With DFT-PBEsol, we obtain for CdIn2Te4 (I4/m) (remark: without LO-TO splitting) a highest phonon wavenumber at q = 0 (without LO–TO splitting) of 186 cm-1. When CdIn2Te4 (I-42m) is measured, the highest zone-centre phonon is 169 cm⁻¹ (infrared reflectivity).
With MACE-MPA-0 (machine-learned potential), we obtain for MnNi7 (Fm-3m) a polycrystalline P-wave velocity of 6.134 km s⁻¹, a S-wave velocity of the polycrystalline material of 3.326 km s⁻¹ and a Debye temperature (elastic) of 494.4 K.